DFT-HSE06 predicts that HfThF8 [I-4m2] has a frequency of the lowest Γ-point optical mode (negative values denote imaginary frequencies) of 63.16 1/cm.
DFT (LDA) gives 1T-PtSe2 (+0.5% uniaxial strain along [11-20]) (remark: doubtful: it relaxed to a cell whose proportions differ from the given one's by over 8%) a density of states N(E) averaged over approximately E_F ± 0.2 eV of 0.276 states/eV per atom, an average Fermi velocity of 4.744 10⁵ m/s, an energy relative to the unstrained structure of 0.220 meV per atom and a σ (uniaxial, tension positive) of 0.734 GPa.
HISS predicts that ZnSi3 [#187] has an average volume per atom of 14.4 Å3/atom.
GFN1-xTB (tight binding) gives AlGa2BP4 [#160] an average volume per atom of 19.6 Å3/atom.
optB88-vdW gives PtNiS4 [C2/m] a theoretical electronic band gap of 0.00 eV.
DD-r2SCANH gives NaGeCl3 [#161] (+1.5% biaxial strain in the (0001) plane) a theoretical minimum direct band gap of 6.708 eV.
DFT-PBEsol gives Ag2ZnZr [#119] (remark: without LO-TO splitting) a maximum zone-center phonon frequency (no LO-TO splitting) of 200 1/cm.
mBEEF predicts that TiSi3C4 [#115] has an average volume per atom of 10.9 Å3/atom.
DFT-PBEsol predicts that PbSiCSn [#156] (remark: without LO-TO splitting) has a maximum zone-center phonon frequency (no LO-TO splitting) of 792 1/cm.
PBEsol+D3 predicts that AgBiF4 [I41/amd] has a single-crystal elastic constant C13 of 70.35 GPa, a single-crystal elastic constant C33 of 143.2 GPa, a single-crystal elastic constant C44 of 21.92 GPa, a Hill-averaged Poisson ratio of 0.378, a longitudinal sound velocity v_l (polycrystalline) of 4.115 km s⁻¹ and a transverse elastic wave velocity in the polycrystal of 1.822 km s⁻¹.
SevenNet-0 (machine-learned potential) predicts that SnZrBa2O6 [#225] has a heat of formation of -2.78 eV atom⁻¹.
GFN1-xTB (tight binding) predicts that ordered Sn0.1Ge0.3Si0.6 [#44] (+3% biaxial strain in the (100) plane) has an average volume per atom of 24.4 Å3/atom.
DFT-r2SCAN predicts that Au4CaP2 [#166] has a density of states N(E) averaged over approximately E_F ± 0.2 eV of 0.158 states/eV per atom.
DFT (LDA) predicts that Sc2O [#164] has a density of states N(E) averaged over approximately E_F ± 0.2 eV of 0.952 states/eV per atom and an average Fermi velocity of 2.413 10⁵ m/s.
WC predicts that Ag2CaSe2 [#164] (on the lattice of CaAg2Te2) has a theoretical minimum direct band gap of 0.240 eV.
GAM gives In3AlAs2Sb2 [P3m1] (-2% uniaxial strain along [0001]) an average volume per atom of 32.4 Å3/atom.
Measurements on unstrained Ta (Im-3m) find a volume of 18.01 Å³/atom (diffraction). PET-OMat-S (machine-learned potential) predicts that bcc Ta (-1.2% uniaxial strain along [111]) has an average volume per atom of 18.2 Å3/atom.
HISS+SOC gives Ni3ZnY2 [#166] a frequency of the lowest Γ-point optical mode (negative values denote imaginary frequencies) of 39.41 1/cm.
DFT-PBEsol gives NiAs-type BaO [P63/mmc] (-3% biaxial strain in the (11-20) plane, other dimensions held) a frequency of the lowest Γ-point optical mode (negative values denote imaginary frequencies) of 93.30 1/cm.
DFT-r2SCAN predicts that TaScN2 [#160] has a density of states N(E) averaged over approximately E_F ± 0.2 eV of 0.028 states/eV per atom.
MACE-MPA-0 (machine-learned potential) gives Al4NP2Sb [#115] a frequency of the lowest Γ-point optical mode (negative values denote imaginary frequencies) of 69.09 1/cm.
DFT-r2SCAN gives AlLa [#139] a ρ_ab (phonon-limited, 300 K) of 94.50 μΩ-cm, a phonon-limited electrical resistivity ρ_c at room temperature of 68.44 μΩ-cm, an EPC constant λ of 0.595 and a mean free path l_e of conduction electrons at room temperature of 3.562 nm.
HSE06+D3 gives HfAg2Br5Cl [#8] a theoretical electronic band gap of 3.36 eV.
DFT-HSE06 predicts that InCrHf2 [#123] (remark: without LO-TO splitting) has a maximum zone-center phonon frequency (no LO-TO splitting) of 239 1/cm.